DFT results

At the DFT-PBE level, cesium lithium molybdate (I4̄, tetragonal) shows a lowest Γ-point phonon frequency excluding acoustic modes (imaginary reported as negative) of 36.04 cm^-1 and an orientationally averaged electronic relative permittivity ε_r,∞ of 2.568. As measured, CsLiMoO4 (F-43m) has an electronic permittivity of 2.47 (from refractive indices by prism coupling, on a single crystal). At the MACE-MPA-0 (machine-learned potential) level, CaSc2Si2O8 (P-3c1) shows a lowest Γ-point phonon frequency excluding acoustic modes (imaginary reported as negative) of 42.88 cm^-1. At the PET-OMAD-S+D3(BJ) (machine-learned potential) level, GaAl₄P₅ (Cm, monoclinic) shows a lowest Γ-point phonon frequency excluding acoustic modes (imaginary reported as negative) of 90.89 cm^-1. According to MACE-MPA-0 (machine-learned potential), a nanosheet of WReSe₄ has a lowest Γ-point phonon frequency excluding acoustic modes (imaginary reported as negative) of 91.20 cm^-1. According to vdW-DF-C09, MgZn2O3 (I-4m2) has a lowest Γ-point phonon frequency excluding acoustic modes (imaginary reported as negative) of 110.0 cm^-1. According to DFT-r2SCAN, Si₅Ge₃ (P4̄3m, cubic) (at 1.5 GPa) has a lowest Γ-point phonon frequency excluding acoustic modes (imaginary reported as negative) of 106.2 cm^-1. According to SevenNet-l3i5 (machine-learned potential), tetragonal zirconia has a lowest Γ-point phonon frequency excluding acoustic modes (imaginary reported as negative) of 58.11 cm^-1. At the PET-OMat-S (machine-learned potential) level, γ′-Fe₄C (Pm3̄m, cubic) shows a lowest Γ-point phonon frequency excluding acoustic modes (imaginary reported as negative) of 138.3 cm^-1. At the DFT (LDA) level, ReSTe (R3m, rhombohedral) shows a lowest Γ-point phonon frequency excluding acoustic modes (imaginary reported as negative) of 106.0 cm^-1. At the MACE-MPA-0 (machine-learned potential) level, PtPdIr₂Si₄ (Pm, monoclinic) shows a lowest Γ-point phonon frequency excluding acoustic modes (imaginary reported as negative) of 61.86 cm^-1. At the DFT (LDA) level, GaAlAsSb (Pmm2, orthorhombic) shows a lowest Γ-point phonon frequency excluding acoustic modes (imaginary reported as negative) of 65.39 cm^-1. According to MACE-MPA-0 (machine-learned potential), LaTiTaNbO₈ (P2, monoclinic) has a lowest Γ-point phonon frequency excluding acoustic modes (imaginary reported as negative) of -54.59 cm^-1. At the MACE-MPA-0 (machine-learned potential) level, NiGe2 (P-3m1) shows a lowest Γ-point phonon frequency excluding acoustic modes (imaginary reported as negative) of 78.12 cm^-1. At the DFT (LDA) level, GeBiSbTe4 (I-4m2) shows a lowest Γ-point phonon frequency excluding acoustic modes (imaginary reported as negative) of -104.3 cm^-1. At the DFT-PBE level, Sr2AlSbO6 (Fm-3m) shows a lowest Γ-point phonon frequency excluding acoustic modes (imaginary reported as negative) of -90.17 cm^-1 and an orientationally averaged electronic relative permittivity ε_r,∞ of 4.000. According to DFT-PBEsol, silicon carbide (P3m1, trigonal) (+3% uniaxial strain along [0001]) has a lowest Γ-point phonon frequency excluding acoustic modes (imaginary reported as negative) of 161.5 cm^-1, an orientationally averaged electronic relative permittivity ε_r,∞ of 7.261, a long-wavelength refractive index n_∞ averaged over polarisation directions of 2.695 and an extraordinary minus ordinary refractive index of 0.092. In the lab, unstrained SiC (wurtzite, P63mc) shows a refractive index of 2.654. In the lab, unstrained SiC (α (4H or 6H)) shows a size of the birefringence of 0.043 (single crystal, at 589 nm). In the lab, unstrained SiC (α) shows an electronic permittivity of 6.7 (from n squared). According to EAM (force field), Pt₄CuAl₁₀ (I4/mmm, tetragonal) has a lowest Γ-point phonon frequency excluding acoustic modes (imaginary reported as negative) of -31.14 cm^-1. At the PET-OMat-S (machine-learned potential) level, Fe₂CoZn (P4/mmm, tetragonal) shows a lowest Γ-point phonon frequency excluding acoustic modes (imaginary reported as negative) of 168.1 cm^-1. According to MACE-MPA-0 (machine-learned potential), CuPt-ordered GaInAs₂ has a lowest Γ-point phonon frequency excluding acoustic modes (imaginary reported as negative) of 48.72 cm^-1. At the SevenNet-l3i5 (machine-learned potential) level, Bi₂InGaO₆ (P3̄m1, trigonal) shows a lowest Γ-point phonon frequency excluding acoustic modes (imaginary reported as negative) of -198.3 cm^-1. According to SevenNet-0 (machine-learned potential), Ge₇Si (P3m1, trigonal) has a lowest Γ-point phonon frequency excluding acoustic modes (imaginary reported as negative) of 40.74 cm^-1. According to MACE-MPA-0 (machine-learned potential), VMn₃O₈ (Pmmm, orthorhombic) has a lowest Γ-point phonon frequency excluding acoustic modes (imaginary reported as negative) of -53.15 cm^-1. According to DFT-PBE, chalcopyrite magnesium silicon phosphide (I4̄2d, tetragonal) (+1.5% biaxial strain in the (001) plane) has a lowest Γ-point phonon frequency excluding acoustic modes (imaginary reported as negative) of 125.1 cm^-1. According to MACE-MPA-0 (machine-learned potential), HfZrNb₂Si₄ (Pmm2, orthorhombic) has a lowest Γ-point phonon frequency excluding acoustic modes (imaginary reported as negative) of -36.36 cm^-1.